As measured, HfGeO4 (I41/a) has a bulk modulus of 242 GPa (high-pressure angle-dispersive powder X-ray diffraction). Calculations on hafnium germanate (I41/a, tetragonal) with AM05 yield a bulk modulus B_0 of 232 GPa. Measurements on CsCl (Pm-3m) find a bulk modulus of 17.12 GPa (CsCl structure, Murnaghan fit to 45 kbar, piston displacement compression). Calculations on B2 cesium chloride with BEEF-vdW yield a bulk modulus B_0 of 13 GPa. With PET-OMAD, Reuss's bound at 300 K, on a structure that the potential relaxed and DFT didn't, we obtain for tetragonal TlInSe2 (I4/mcm) a bulk modulus B_0 of 22 GPa. Measurements on Mg2SiO4 (Pnma) find a bulk modulus of 128.8 GPa (ultrasonic). With rVV10, we obtain for forsterite (magnesium orthosilicate) (Pnma, orthorhombic) a bulk modulus B_0 of 123 GPa. Measurements on Ti2InC (P63/mmc) find a bulk modulus of 148 GPa (MAX phase). With revPBE+D3, we obtain for Ti2InC (P63/mmc, hexagonal) a bulk modulus B_0 of 146 GPa. With PBE+D3, we obtain for NbRh3 (Pm-3m, cubic) a bulk modulus B_0 of 275 GPa. In experiments on ZnSnP2 (I-42d), the bulk modulus is 69.4 GPa (chalcopyrite, 298 K). With r2SCAN+rVV10, we obtain for chalcopyrite zinc tin phosphide a bulk modulus B_0 of 76 GPa. Calculations on spinel-type potassium tetracyanocadmate with BLYP yield a bulk modulus B_0 of 13 GPa. Experiment gives BaClF (P4/nmm) a bulk modulus of 45 GPa (powder, high-pressure X-ray diffraction). Calculations on matlockite-type barium chloride fluoride (P4/nmm, tetragonal) with rev-vdW-DF2 yield a bulk modulus B_0 of 47 GPa. Experimentally, Bi12SiO20 (I23) has a bulk modulus of 63 GPa (powder, synchrotron X-ray diffraction under pressure). With r2SCAN+D3, we obtain for bismuth silicon oxide (I23, cubic) a bulk modulus B_0 of 68 GPa. Measurements on B4C (R-3m) find a bulk modulus of 253.7 GPa (298 K). Calculations on rhombohedral boron carbide with rev-vdW-DF2 yield a bulk modulus B_0 of 228 GPa. Calculations on GdFe3(BO3)4 (R32) with DFT (PBEsol) yield a bulk modulus B_0 of 169 GPa. In experiments on ZrB12 (Fm-3m), the bulk modulus is 234 GPa (from elastic constants measured at low temperature). Calculations on ZrB12 (Fm-3m) with PET-MAD, Reuss's bound at 300 K, on a structure that the potential relaxed and DFT didn't yield a bulk modulus B_0 of 203 GPa. Experimentally, MnSiO3 (P21/c) has a bulk modulus of 102 GPa (clinopyroxene P21/c). Calculations on manganese metasilicate clinopyroxene with r2SCAN, Reuss's bound, as under hydrostatic pressure yield a bulk modulus B_0 of 82 GPa. With RPBE, we obtain for Mg48Si34O85(OH)62 (Pm, monoclinic) a bulk modulus B_0 of 49 GPa. Experiment gives CeS (Fm-3m) a bulk modulus of 82 GPa. Calculations on cerium monosulfide (Fm-3m, cubic) with r2SCAN+D3 yield a bulk modulus B_0 of 77 GPa. Measurements on Ge3N4 (Fd-3m) find a bulk modulus of 296 GPa (γ). With r2SCAN0, we obtain for γ-Ge3N4 (Fd-3m) a bulk modulus B_0 of 280 GPa. Measurements on MgAl2O4 (Fd-3m) find a bulk modulus of 195 GPa (cubic, polycrystal, 293 K). With PBEsol, Reuss's bound at 300 K, on the crystal relaxed again in that, we obtain for magnesium aluminate spinel a bulk modulus B_0 of 182 GPa. In the lab, Nb2AlC (P63/mmc) shows a bulk modulus of 208 GPa (powder, synchrotron X-ray diffraction in diamond-anvil cell). Calculations on 211 MAX phase Nb2AlC with vdW-DF2 yield a bulk modulus B_0 of 155 GPa. In the lab, V2AlC (P63/mmc) shows a bulk modulus of 201 GPa (powder, synchrotron X-ray diffraction in diamond-anvil cell). Calculations on V2AlC MAX phase (P63/mmc) with revPBE yield a bulk modulus B_0 of 166 GPa. Experiment gives CaWO4 (I41/a) a bulk modulus of 74 GPa (scheelite, powder, ADXRD in diamond-anvil cell). With vdW-DF-cx, we obtain for tetragonal calcium tungstate a bulk modulus B_0 of 81 GPa. Calculations on Co3Al2Si3O12 garnet with optB88-vdW yield a bulk modulus B_0 of 175 GPa. Calculations on KAl3(SO4)2(OH)6 (R-3m) with r2SCAN+D4, Reuss's bound, as under hydrostatic pressure yield a bulk modulus B_0 of 61 GPa. Calculations on orthorhombic perovskite neodymium scandate with revPBE+D3 yield a bulk modulus B_0 of 163 GPa. Experiment gives CaZrO3 (Pnma) a bulk modulus of 154 GPa (GdFeO3-type perovskite, isothermal, from high-pressure compression). With HSE06 hybrid DFT, we obtain for lakargiite (calcium zirconate) a bulk modulus B_0 of 164 GPa. In the lab, EuMnO3 (Pnma) shows a bulk modulus of 185 GPa (orthorhombic, synchrotron XRD). With DFT (PBE), we obtain for EuMnO3 (Pnma) a bulk modulus B_0 of 157 GPa. As measured, WB2 (P63/mmc) has a bulk modulus of 349 GPa (powder, ultrasonic). Calculations on hP12-tungsten diboride with LAK yield a bulk modulus B_0 of 328 GPa. Measurements on HfB2O5 (P21/c) find a bulk modulus of 223 GPa (single crystal, synchrotron single-crystal X-ray diffraction in a diamond anvil cell). Calculations on HfB2O5 (P21/c, monoclinic) with r2SCAN+rVV10 yield a bulk modulus B_0 of 245 GPa. Experimentally, Al (Fm-3m) has a bulk modulus of 76 GPa (fcc). Calculations on aluminum (Fm-3m, cubic) with PBEsol, Reuss's bound at 300 K, on the crystal relaxed again in that yield a bulk modulus B_0 of 75 GPa. Experimentally, Be3Al2Si6O18 (P6/mcc) has a bulk modulus of 181.09 GPa (beryl, single crystal, 298 K, adiabatic, sample of density 2.698 g/cm3, Hill average from single-crystal elastic constants, ultrasonic pulse). With SCAN, we obtain for Be3Al2Si6O18 beryl a bulk modulus B_0 of 188 GPa. Measurements on MgTi2O5 (Cmcm) find a bulk modulus of 158 GPa (karrooite (pseudobrookite type), disordered cations, K' fixed at 4, high-pressure X-ray diffraction). With rev-vdW-DF2, we obtain for karrooite (magnesium dititanate) a bulk modulus B_0 of 167 GPa. In the lab, NaNiO2 (C2/m) shows a bulk modulus of 119.6 GPa (monoclinic Jahn-Teller distorted layered, 290 K, high-pressure neutron powder diffraction). With DFT (PBEsol), we obtain for O'3-sodium nickel oxide (C2/m, monoclinic) a bulk modulus B_0 of 123 GPa.